Crystal & Space group & Case & Theory & Remark & Result & lab value \\
\hline
Al$_3$La$_3$N$_2$O$_6$ & Cm, no. 8 & - & HSE06@PBE & - & calculated maximum gap around the Fermi energy 3.733 eV; calculated HOMO-LUMO energy gap ΔE$_{HL}$ 3.733 eV & - \\
TiHfLa$_2$O$_7$ & Imma, no. 74 & - & MACE-MPA-0 (machine-learned potential) & - & E$_{form}$ -3.61 eV per atom & - \\
BaSrZr2O6 & Cmcm & - & rSCAN & - & electron effective mass m* 0.60 m_0 & - \\
Hg$_6$Si$_2$O$_7$ & C2/m, no. 12 & 2D sheet, 2L & PBE+D3(BJ) & - & ⟨d$_{NN}$⟩ 1.842 Å; thickness excluding van der Waals radii 7.119 Å; mean spacing of neighbouring layers 3.709 Å & - \\
AlInPAs & P3m1, no. 156 & neutral arsenic vacancy defect (VAs) (next to 3 Al and 1 In), supercell of 36 atoms & LDA & - & calculated HOMO-LUMO energy gap ΔE$_{HL}$ 0.000 eV & - \\
Sn$_3$ZrS$_8$ & P2/m, no. 10 & 2D sheet, 1 layer thick & PBE+D3(BJ) & - & electron affinity χ 5.83 eV & - \\
tetragonal silver gallium sulfide(110) surface & - & slab thickness = 8.2 Å & HSE06@PBE & - & calculated electronic band gap 2.87 eV & bulk AgGaS2 (chalcopyrite, I-42d): band gap 2.68 eV \\
Nb2AsP & Imm2 & (010) surface, 5.1 Å film & PBEsol & - & surface energy 2.80 J m⁻² & - \\
CsCl-type WTa(110) surface & - & slab thickness = 9.2 Å & PBE & - & electron work function 4.75 eV & - \\
Ag$_2$Mg(001) surface & Immm, no. 71 & slab thickness = 8.8 Å & PBE & - & density of electronic states g(E) within roughly 0.2 eV on either side of the Fermi level 0.295 states/eV per atom & - \\
SnSiO$_4$ & C222$_1$, no. 20 & - & PBEsol+D3(BJ) & - & calculated maximum gap around the Fermi energy 3.058 eV; calculated HOMO-LUMO energy gap ΔE$_{HL}$ 3.058 eV & - \\
Ga$_4$Tl$_3$RbSe$_4$Te$_4$ & C222, no. 21 & - & PBEsol & - & volume per atom 28.2 Å^3/atom & - \\
Al$_4$Zn$_5$MgN$_8$ & C2, no. 5 & - & PBE+D3 & doubtful: it includes the strain energy of another functional's geometry & E$_{form}$ -0.59 eV per atom & - \\
molybdenum diselenide (MoSe$_2$) & - & 2D sheet, +0.5% in-plane biaxial strain & PBEsol & - & VBM depth below vacuum 5.38 eV & - \\
ReMoS$_3$Se & Pm, no. 6 & 2D sheet, 1 layer thick & r²SCAN+D3(BJ) & - & ⟨d$_{NN}$⟩ 2.401 Å; thickness excluding van der Waals radii 3.388 Å; a-axis lattice constant 3.165 Å; b-axis lattice constant 5.555 Å & - \\
GaInSe$_2$ & P$\bar{3}$m1, no. 164 & - & PBE+D3(BJ) & - & lowest ω$_{opt}$(Γ) (< 0 if imaginary) 17.83 cm-1 & - \\
SnSrN$_2$(100) surface & P4/nmm, no. 129 & slab thickness = 8.0 Å & PBEsol & - & VBM depth below vacuum 3.76 eV & - \\
Ga$_2$InSb$_3$ & I$\bar{4}$m2, no. 119 & tin substitutional on indium (SnIn), 1 out of 5 & PBE+D3(BJ) & - & calculated HOMO-LUMO energy gap ΔE$_{HL}$ 0.000 eV & - \\
vacancy-ordered double perovskite cesium platinum iodide & - & neutral native platinum interstitial (Pt$_\text{i}$), supercell of 36 atoms & r²SCANh & - & calculated maximum gap around the Fermi energy 0.547 eV & undoped Cs2PtI6 (Fm-3m): optical gap 1.3 eV (powder, UV-vis-NIR with integrating sphere) \\
AlGa$_2$BP$_4$ & Pm, no. 6 & - & PBE & - & E$_{form}$ -0.32 eV per atom & - \\
tetragonal rutile tin dioxide(100) surface & - & slab thickness = 4.8 Å & r2SCAN & - & VBM depth below vacuum 8.39 eV & SnO2 (P42/mnm): ionisation energy 7.9 eV \\
NiPd & P$\bar{3}$m1, no. 164 & - & MEAM (force field) & - & Voigt–Reuss–Hill shear modulus 65.10 GPa; Young's modulus E in the Hill approximation 174.9 GPa; elastic constant C$_{11}$ 302.1 GPa; elastic constant C$_{12}$ 159.7 GPa; elastic constant C$_{13}$ 117.0 GPa; elastic constant C$_{33}$ 291.6 GPa & - \\
tantalum phosphide (TaP) & P$\bar{6}$m2, no. 187 & (11$\bar{2}$0)-oriented surface, slab thickness = 6.6 Å & PBEsol & doubtful & density of electronic states g(E) within roughly 0.2 eV on either side of the Fermi level 0.533 states/eV per atom & - \\
SiGe & P-6m2 & (0001) surface, 6.5 Å film, hydrogen-capped & HSE06@PBE & - & calculated E$_g$^dir 1.916 eV & - \\